Computed values

* HfTa$_{2}$NbO$_{8}$ (space group #44), -2% [010] uniaxial strain: r2SCAN meta-GGA lattice parameter along the a axis 6.793 angstrom, b lattice parameter 6.800 angstrom, lattice parameter c 6.158 angstrom, volumetric mass density 8.888 g/cm3, average nearest-neighbor distance ⟨d$_{NN}$⟩ 2.001 angstrom, shortest Ta nearest-neighbour distance 1.932 angstrom
* gamma-TeO$_{2}$ (space group #19), biaxially strained by -1% in the (100) plane: DFT (PBE) lattice parameter along the a axis 4.485 angstrom, b lattice parameter 5.060 angstrom, lattice parameter c 8.732 angstrom, volumetric mass density 5.349 g/cm3, average nearest-neighbor distance ⟨d$_{NN}$⟩ 1.900 angstrom, shortest O nearest-neighbour distance 1.882 angstrom [experiment: TeO2 (P212121): a = 4.343 Å (single crystal, 296 K, single-crystal X-ray diffraction, on the paper's own axes); unstrained TeO2 (α (paratellurite), P41212): density = 6 g/cm³ (single crystal)]
* TiTaO$_{4}$ (space group #65), -1% [010] uniaxial strain: DFT (PBE) lattice parameter along the a axis 6.675 angstrom, b lattice parameter 6.745 angstrom, lattice parameter c 3.035 angstrom, volumetric mass density 7.116 g/cm3, average nearest-neighbor distance ⟨d$_{NN}$⟩ 2.016 angstrom, shortest Ti nearest-neighbour distance 2.017 angstrom
* TiWVC$_{2}$ (space group #160), biaxially strained by +3.6% in the (0001) plane: r2SCAN meta-GGA lattice parameter along the a axis 3.119 angstrom, lattice parameter c 20.80 angstrom, volumetric mass density 8.716 g/cm3, average nearest-neighbor distance ⟨d$_{NN}$⟩ 2.114 angstrom, shortest W nearest-neighbour distance 2.091 angstrom, maximum first-shell W–neighbour separation r$_{max}$ 2.091 angstrom